First-principles data

ordered Zr0.75Ti0.25O2 (Pmm2)
functional: LDA
calculated smallest direct gap: 2.780 eV

MgCdBe2Te4 (P3m1)
functional: r²SCANh
calculated smallest direct gap: 2.571 eV

MgSn2O3 (C2/m)
functional: DSH
calculated smallest direct gap: 3.181 eV

PbGe2SeTe2 (Immm)
functional: PBEsol
calculated smallest direct gap: 0.278 eV

Mo2RhPt (Cmmm)
functional: r2SCAN
transverse speed of sound in a polycrystal: 3.418 km/s
elastic Debye temperature: 460.6 K

BaSrSi4 (P6/mmm)
functional: PET-OMat-S (machine-learned potential)
energy of formation: -0.33 eV per atom

RuIr3Co4 (C2/m), spiral magnetic structure, 120° turn angle
functional: AM05
remark: doubtful
energy relative to the parallel start: 60.98 meV per Co atom

RbYIn2I6 (R3)
functional: LAK
calculated band gap: 2.83 eV

Sn (P6/mmm)
functional: HSE06
calculated band gap: 0.00 eV
expt.: Sn (α (gray tin), Fd-3m): band gap = 0.0 eV (zero-gap)

wurtzite ZnPo, +2% (0001) biaxial strain
functional: HSE06
volume: 33.0 Å³ per atom
expt.: unstrained ZnPo (F-43m): volume = 31.39 Å³/atom (diffraction)

ordered Sn0.25Ge0.75 (I-42d)
functional: TM
calculated band gap: 0.00 eV

Y2S3 (P21/m), on the lattice of Bi2S3
functional: MACE-MPA-0 (machine-learned potential)
bulk modulus: 17 GPa

Ag5Al4 (Immm), -2.4% biaxial strain in the (010) plane
functional: LDA
density of states within about 0.2 eV of the Fermi level: 0.328 states/eV per atom

AuIn2 (Pnma), -3% (001) biaxial strain
functional: LDA
density of states within about 0.4 eV of the Fermi level: 0.369 states/eV per atom

C10H4As2S2 (P21/c)
functional: rVV10
remark: doubtful
hole mass (harmonic mean over directions): 4.091 m_e

Na2I3BrF2 (I4mm)
functional: PBEsol
elastic constant C13: 6.88 GPa
elastic constant C33: 36.66 GPa
elastic constant C44: 5.57 GPa
Poisson's ratio (Hill average): 0.334